compound & space group & functional & Yb spin moment [μB] & measured \\
\hline
YbAgGe & P$\bar{6}$2m, No. 189 & SCAN & 0.00 & ordered moment = 1.62 μB (for Yb, neutron diffraction) \\
NaYbP$_2$S$_6$ & P$\bar{1}$, No. 2 & PBE+D3 & 0.53 & - \\